GW (G₀W₀@LDA) run on 3C-SiC, -1% (111) biaxial strain finished: calculated energy gap = 2.23 eV [observed: unstrained SiC (3C, zincblende, F-43m): band gap = 2.4 eV (298 K)]
LAK run on hexagonal MoVP2Cl2 [P-6m2] (remark: doubtful: it includes the strain energy of another functional's geometry) finished: ΔEf = -0.14 eV atom⁻¹
GGA-PBE run on trigonal MnCoPd [P3m1] finished: ΔEf = 0.12 eV atom⁻¹
GFN1-xTB (tight binding) run on Al2PAs [R3m], +2% biaxial strain in the (0001) plane finished: average volume per atom = 22.1 A^3/atom
PET-MAD-S 1.6 (machine-learned potential) run on rock-salt MgS finished: polycrystalline P-wave velocity = 7.663 km/s, polycrystalline transverse sound velocity = 4.572 km/s, elastic-constant Debye temperature TD = 578.7 K
HSE run on hexagonal BeSc2P2S [P-6m2] finished: calculated direct gap Eg,dir = 1.964 eV
GGA-PBEsol run on cubic LaGa3 [Pm-3m] finished: bulk modulus = 69 GPa
GGA-PBEsol run on cubic YHfFe4 [F-43m] finished: volumetric mass density = 9.502 g/cc, mean NN distance = 2.609 Å, unit cell dimension a = 7.001 Å, mean Y-site bond distance (CN = 16) = 2.936 Å
AM05 run on CoFe [R-3m] (remark: doubtful: it includes the strain energy of another functional's geometry) finished: energy per atom referenced to the Pmm2 structure = 60.45 meV per atom
PW91 run on monoclinic BaZnOSe [Pm], +3% (001) biaxial strain finished: hole effective mass (harmonic mean over directions) = 0.747 m₀
GGA-PBE run on trigonal La2Y2Lu2O9 [P3m1], uniaxially strained by -1.2% along [0001] (remark: doubtful) finished: hole effective mass (harmonic mean over directions) = 5.460 m₀
GGA-PBEsol run on rhombohedral ZnGeN2 [R3m], P = 15 GPa finished: calculated energy gap = 0.00 eV [observed: ZnGeN2 (Pna21) at ambient pressure: band gap = 3.2 eV (powder, diffuse reflectance at room temperature)]